r2SCAN+D3(BJ)-ATM run on Ga1 Sc1 Zr1 (P4/nmm, tetragonal) finished: enthalpy of formation = -0.44 eV per atom
HSE03+SOC run on cubic perovskite BaNbO3 finished: volume = 13.6 Å³/atom; vs experiment: volume = 13.18 Å³/atom (diffraction)
PET-MAD-S 1.6 (machine-learned potential) run on 15R-ZnS (R3m, rhombohedral), +1.5% biaxial strain in the (0001) plane finished: volume = 20.0 Å³/atom; vs experiment: unstrained ZnS (15-layer polytype, R3m): volume = 19.85 Å³/atom (diffraction)
r2SCAN meta-GGA run on Cu1 Ga1 S1 Se1 (I2_12_12_1, orthorhombic) finished: theoretical E_g = 0.91 eV; vs experiment: Cu1 Ga1 S1 Se1 (I-42d): optical gap = 1.92 eV (absorption)
N12 run on S2 Sr1 (Immm, orthorhombic) finished: theoretical minimum vertical band gap = 1.704 eV
optB86b-vdW run on Ag1 Ga1 Ge2 Sr1 (I-4m2, tetragonal) finished: volume = 21.9 Å³/atom
WC run on N3 V1 W2 (R32, rhombohedral) finished: volume = 9.6 Å³/atom
vdW-DF-cx run on La2 O2 Zn1 (I4/mmm, tetragonal) finished: elastic stiffness constant C33 = 89.01 GPa, elastic stiffness constant C44 = 19.16 GPa, Hill-averaged Poisson ratio = 0.302, speed of sound (longitudinal, polycrystalline) = 4.234 km s⁻¹, transverse wave speed c_T in a polycrystalline solid = 2.255 km s⁻¹, Debye temperature derived from elastic moduli = 270.6 K